Computed values

| Formula | Space group | System | Method | Remark | Result | experiment |
|---|---|---|---|---|---|---|
| B2O3NH3 | R3 | - | an optimally tuned hybrid | - | theoretical E_gap 8.44 eV | - |
| TlBiO3 | R3c | - | r²SCAN | - | average sound velocity v_m 1.25 km s⁻¹; maximum sound velocity over all directions 3.85 km s⁻¹; min. single-crystal sound speed (all directions) 0.58 km s⁻¹; polycrystalline acoustic impedance 30.2 MRayl; amorphous limit of the lattice thermal conductivity at room temperature from the Cahill model 0.48 W m-1 K-1 | - |
| rhombohedral Cu3AuO2 | R-3m | temperature: 600, bands: hse06, carriers: holes, doping: 19 | perturbation theory (r2SCAN+U) | - | high-frequency dielectric constant ε_∞ used in the AMSET calculation 7.5 | - |
| Ca2SnO4 | P-62m | - | r²SCAN | - | V/N 12.7 A^3/atom | Ca2SnO4 (Pbam): volume 13.02 Å³/atom (diffraction) |
| tetragonal TiRu4Si3 | I41/amd | (102)-oriented surface | r²SCAN | - | surface energy 2.07 J m-2 | - |
| tetragonal ordered BaZr0.75Ti0.25O3 | I4mm | - | HSE | - | ε_∞ 4.45; min. optical phonon freq. (Γ point) -72 1/cm; highest zone-centre vibrational frequency including the LO shift 803 1/cm | - |
| monoclinic Cs3LuHf2Ge3TeO16 | Cm | - | r2SCANh | without LO-TO splitting | top zone-centre optical mode 878 1/cm | - |
| RbNbO3 | Fd-3m | - | r²SCAN | - | D_calc 4.90 g/cm³; E_coh per atom 5.83 eV atom⁻¹ | - |
| PtHf11S24 | P-31m | temperature: 300 | Boltzmann equation in PET-OMAD, on a structure that the potential relaxed and DFT didn't | - | fraction of the scattering of heat-carrying phonons arising from four-phonon (4ph) processes at room temperature in a Boltzmann transport calculation with a machine learning interatomic potential (MLIP) 8.6 %; MFP below which phonons contribute 50% of κ_lat at room temperature (ML potential, BTE) 38.4 nm; a-axis lattice thermal conductivity at room temperature (BTE, machine-learned potential) 2.99 W m-1 K-1; MLIP-based phonon thermal conductivity in the b direction at room temperature from Boltzmann transport theory 2.99 W m-1 K-1; c-axis lattice thermal conductivity at room temperature from the Boltzmann transport equation with a machine-learned potential 0.98 W m-1 K-1 | - |
| hexagonal Nb3C2Se | P63/mmc | - | anisotropic Eliashberg theory in r2SCAN | - | anisotropic Eliashberg T_c (r2SCAN) 1.3 K | - |
| PtSnO4 | I41md | - | r²SCAN | - | B_0 228 GPa | - |
| monoclinic In2Te3S2 | C2/m | temperature: 300, bands: hse06, carriers: electrons, doping: 19 | AMSET without the carriers' screening of phonons (r2SCAN's bands fitted to HSE06's, with spin-orbit coupling) | - | AMSET-predicted Seebeck coefficient α at room temperature for 10¹⁹ cm⁻³ electron doping -169 uV/K; n-type PF_max at room temperature calculated with AMSET 6.5 μW/(cm K²); peak n-type thermoelectric power factor S²σ at room temperature along the most favorable axis, from AMSET 10.4 μW/(cm K²); thermoelectric power factor (PF) anisotropy ratio, best/worst axis, with electron doping optimised for the best axis (AMSET, T = 300 K) 3.1; maximum n-type thermoelectric figure of merit at room temperature for an assumed κ_L 0.16 | - |
| rhombohedral TlAlO2 | R32 | carriers: electrons | a model fitted to full electron-phonon transport (PBEsol, on bands fitted to HSE06's, with spin-orbit coupling) | - | peak directionally averaged thermoelectric power factor for electrons, predicted by a model fit to full matrix elements 5.9 μW/(cm K²) | - |
| tetragonal BaPtSi3 | I4mm | (103)-oriented surface | r²SCAN | - | surface energy 0.89 J m-2 | - |
| eta-MgZn2 | P63/mmc | - | r²SCAN | - | V/N 16.0 A^3/atom | volume 16.23 Å³/atom (diffraction) |
| monoclinic titanium trisulfide | P21/m | - | rev-vdW-DF2 | - | D_calc 3.25 g/cm³; E_hull (compound itself excluded from the hull) -40 meV atom⁻¹ | density 3.25 g/cm³ (x-ray) |